Simulation summary

When Li2AuGa (F-43m) is measured, the volume is 14.81 Å³/atom (diffraction).
Q: What does GGA-PBEsol give for Li2AuGa (F-43m)?
A: The mean atomic volume is 14.5 Å³ per atom.